DFT results

Crystal & Symmetry & Case & Theory & Remark & net spin moment [μ_B/atom] & experimental value \\
\hline
BaZrNi10 intermetallic & P6/mmm & +2% biaxial (0001) strain at constant perpendicular cell length & PBE & - & 0.28 & - \\
cadmium cobalt oxide (CdCo2O3) & P3m1 & under an applied pressure of 16 GPa & PBE & - & 0.92 & - \\
VW2NbS8 & Pmm2 & - & r²SCAN+rVV10 & - & 0.15 & - \\
lead titanium manganese oxide (Pb2TiMnO6) & Fm-3m & - & LDA & not the ground state & 0.30 & - \\
Fe7O12Sb & Cm & - & r2SCAN & - & 0.25 & - \\
Co3Cu3Sn2 intermetallic & R3m & - & PBEsol & - & 0.32 & - \\
NiPt2 intermetallic & Fm-3m & - & PBE & - & 0.56 & - \\
Mn2GaAl2Ge & P4mm & - & PBE & - & 0.64 & - \\
potassium lithium manganese oxide (KLiMn3O6) & C2 & - & HSEsol & doubtful: the run may have ended in a false, metastable or unconverged electronic or spin state & 0.45 & - \\
FePtPdNi intermetallic & Cmmm & +0.75% (001) biaxial strain & PBE & - & 1.06 & - \\
KMn3NbO9 & Pmn21 & - & PBE+U & - & 0.64 & - \\
copper tin oxide (Cu3Sn4O12) & Im-3 & - & HSE06 & - & 0.05 & - \\
zirconium tungsten vanadium silicide (ZrW2VSi4) & Pm & - & AM05 & - & 0.05 & - \\
Mn4Hg3Pd intermetallic & Im-3m & - & AM05 & - & 0.00 & - \\
nickel vanadium arsenide (NiVAs2) & Pmn2_1 & - & LDA & - & 0.00 & - \\
europium zinc germanide (EuZn2Ge2) & I4/mmm & under an applied pressure of 0.5 GPa & PBEsol & - & 1.39 & EuZn2Ge2 (I4/mmm) at ambient pressure: saturation moment per atom 1.32 μB (powder, in a saturating field, 2 K, magnetization at 5.5 T) \\
FeZn intermetallic & Pm-3m & - & r2SCAN & - & 1.35 & - \\
CFeRuS & Pmn2_1 & - & HSE06 & - & 0.59 & - \\
CEuMn2Si & Cmcm & - & PBE+U & - & 0.76 & - \\
K2Mn2O7Sb2 & P-3m1 & - & r2SCAN & - & 0.61 & - \\
hafnium tantalum titanium oxide (HfTaTi2O8) & Pmmm & +1% biaxial (001) strain at constant perpendicular cell length & r2SCAN & - & 0.08 & - \\
strontium manganese cobalt oxide (Sr2MnCoO6) & P4/mmm & - & AM05 & - & 0.49 & - \\
MnClI & - & sheet & PBE & not the ground state & 1.67 & - \\
iron nickel boride (FeNiB) & Amm2 & ε_[001] = +1.5%, uniaxial & PBE & - & 0.67 & - \\